{"formula": "FrICl2", "sg": "R-3m", "xc": "LAK", "electron effective mass [m_e]": 0.77}
{"formula": "GaMo4GeC2", "sg": "P-6m2", "case": "(11-20) face, t_film = 6.2 Å", "xc": "DFT (LDA)", "work function [eV]": 4.46}
{"formula": "Sc3La3As2S", "sg": "Cm", "xc": "hybrid DFT (HSE06)", "density of states within about 0.4 eV of the Fermi level [states/eV per atom]": 0.710}
{"formula": "RhLiRb2Br6", "sg": "P-3m1", "case": "(11-20) face, t_film = 14.5 Å", "xc": "hybrid DFT (HSE06)", "surface energy [J/m2]": 0.13}
{"formula": "BaH5O3Cl", "sg": "P4/nmm", "xc": "HSE06+D3(BJ)", "computed widest gap near the Fermi level [eV]": 6.695, "computed gap between filled and empty levels [eV]": 6.695}
{"formula": "Al9Ni2", "sg": "P21/c", "case": "substitutional zinc on the aluminum site (site 5 of 5), 1 of 36 replaced", "xc": "MS1", "density of states within about 0.4 eV of the Fermi level [states/eV per atom]": 0.313}
{"formula": "Cd2SrGe2", "sg": "I4/mmm", "case": "(1 0 0) face, t_film = 8.9 Å", "xc": "DFT (PBEsol)", "surface energy [J/m2]": 0.77}
{"formula": "RuMgAs", "sg": "P4/nmm", "case": "neutral magnesium vacancy, 24 atoms/cell", "xc": "hybrid DFT (HSE06)", "density of states within about 0.4 eV of the Fermi level [states/eV per atom]": 0.330}
{"formula": "Sr2CN2F2", "sg": "P-3m1", "case": "substitutional chlorine on the fluorine site, 1 of 8 replaced", "xc": "DD-PBE0", "computed widest gap near the Fermi level [eV]": 6.726, "computed gap between filled and empty levels [eV]": 6.726}
{"formula": "Cu15Ni", "sg": "P-6m2", "case": "neutral copper vacancy (site 1 of 5), 48 atoms/cell", "xc": "hybrid DFT (HSE06)", "density of states within about 0.4 eV of the Fermi level [states/eV per atom]": 0.251}
{"formula": "WCs2O2F4", "sg": "C2/m", "case": "(0 1 0) face, t_film = 12.3 Å", "xc": "HISS", "computed band gap [eV]": 5.03}
{"formula": "Zn3SeTe2", "sg": "Pmm2", "case": "substitutional antimony on the tellurium site (site 2 of 3), 1 of 8 replaced", "xc": "DFT (r2SCAN)", "substitution energy [eV]": 1.65}
{"formula": "BaLiOH", "sg": "P4/nmm", "case": "neutral oxygen vacancy, 32 atoms/cell", "xc": "N12", "net spin moment of the cell [μB]": 0.000, "largest spin moment on one atom [μB]": 0.000}
{"formula": "AlLiCs2Cl6", "sg": "P-3m1", "case": "substitutional tin on the aluminum site, 16.7% Sn substitution", "xc": "DFT (PBEsol)", "net spin moment of the cell [μB]": 1, "largest spin moment on one atom [μB]": 0.282}
{"formula": "Co8W", "sg": "I4/mmm", "case": "(0 0 1) face, t_film = 3.5 Å", "xc": "HSEsol", "density of states within about 0.2 eV of the Fermi level [states/eV per atom]": 0.149, "spin polarisation near the Fermi level [%]": -33.50, "largest spin moment on one atom [μB]": 2.169}
{"formula": "Ir3MoTa2", "sg": "Pmc21", "xc": "DFT (PBEsol)", "formation energy [eV/atom]": -0.52}
{"formula": "SnGeSe3", "sg": "P-31m", "case": "2D form, 2 monolayers", "xc": "DFT (LDA)", "work function [eV]": 5.34}
{"formula": "Y5Te", "sg": "P4/mmm", "case": "substitutional bromine on the tellurium site, 1 of 4 replaced", "xc": "r2SCAN+D3(BJ)-ATM", "density of states within about 0.4 eV of the Fermi level [states/eV per atom]": 1.258}
{"formula": "La2NiGaO6", "sg": "C2/m", "case": "neutral Ga vacancy, 40-atom cell", "xc": "DFT (PBEsol)", "remark": "doubtful: the moment doesn't fit the electron count, so bands are partly filled on this k-mesh", "net spin moment of the cell [μB]": 0.778, "largest spin moment on one atom [μB]": 0.146}
{"formula": "Cd2BaCs2Te4", "sg": "C2/m", "case": "(0 1 0) face, t_film = 4.7 Å", "xc": "PBEsol+D3(BJ)", "electron affinity [eV]": 1.91}
{"formula": "Al4AsP3", "sg": "Pm-3m", "xc": "SevenNet-0 (machine-learned potential)", "shear modulus (Hill average) [GPa]": 57.93, "Young's modulus (Hill average) [GPa]": 148.3, "highest zone-centre vibration of the computed cell [cm⁻¹]": 278.2, "energy of mixing from AlAs and AlP in the Fm-3m structure [meV/atom]": 31.02, "Poisson's ratio (Hill average)": 0.280, "longitudinal speed of sound in a polycrystal [km/s]": 7.489}
{"formula": "Rh4MgSe8", "sg": "F-43m", "xc": "OFR2", "density of states within about 0.4 eV of the Fermi level [states/eV per atom]": 0.666}
{"formula": "SrCa2Au", "sg": "P4mm", "case": "(110) surface, 8.0 Å film", "xc": "DFT (LDA)", "density of states within about 0.2 eV of the Fermi level [states/eV per atom]": 0.827}
{"formula": "Ga3In3P2As4", "sg": "P3m1", "case": "neutral indium vacancy (next to 1 As and 3 P), relative to the pure elements, supercell of 48 atoms", "xc": "DFT (LDA)", "remark": "doubtful: it includes the strain energy of another functional's geometry", "formation energy [eV]": 3.98}
{"formula": "MnTiHfBa3O9", "sg": "P3m1", "xc": "DFT (r2SCAN)", "remark": "doubtful: it includes the strain energy of another functional's geometry", "energy of mixing from Ba3Hf2MnO9 and Ba3Ti2MnO9 in the P-3m1 structure [meV/atom]": -0.324}
{"formula": "Hf2BiNaO6", "sg": "C2/m", "case": "substitutional nitrogen on the oxygen site (2-fold site), 1 of 18 replaced", "xc": "DFT (r2SCAN)", "net spin moment of the cell [μB]": 1, "largest spin moment on one atom [μB]": 0.703}
{"formula": "PtSmSi", "sg": "I41md", "case": "(1 1 0) face, t_film = 5.9 Å", "xc": "DFT (PBEsol)", "density of states within about 0.2 eV of the Fermi level [states/eV per atom]": 3.551, "spin polarisation near the Fermi level [%]": 84.78, "largest spin moment on one atom [μB]": 5.644}
{"formula": "Sn3In", "sg": "I4/mmm", "xc": "GAM", "remark": "doubtful: it relaxed to a cell whose proportions differ from the given one's by over 8%", "density of states within about 0.4 eV of the Fermi level [states/eV per atom]": 0.521}
{"formula": "BaCuPd2O4", "sg": "Ama2", "xc": "DFT (r2SCAN)", "density [g/cm³]": 7.596, "mean distance to the nearest neighbour [Å]": 2.145, "lattice constant a [Å]": 5.926, "lattice constant b [Å]": 8.412, "lattice constant c [Å]": 8.379, "mean distance from Cu to its 4 nearest neighbours [Å]": 2.082}
{"formula": "Ca2CoTeO6", "sg": "P21/c", "case": "Sr substituting for Ca, 1 in 8", "xc": "HISS", "computed widest gap near the Fermi level [eV]": 4.395, "computed gap between filled and empty levels [eV]": 4.395, "net spin moment of the cell [μB]": 12, "largest spin moment on one atom [μB]": 2.719}
{"formula": "Pd7Ta", "sg": "C2/m", "case": "neutral palladium vacancy (next to 10 Pd and 2 Ta), 32 atoms/cell", "xc": "hybrid DFT (HSE06)", "density of states within about 0.4 eV of the Fermi level [states/eV per atom]": 0.328}
{"formula": "Li2O", "sg": "Fm-3m", "xc": "optB88-vdW", "computed band gap [eV]": 5.12, "experiment": "band gap 8.0 eV"}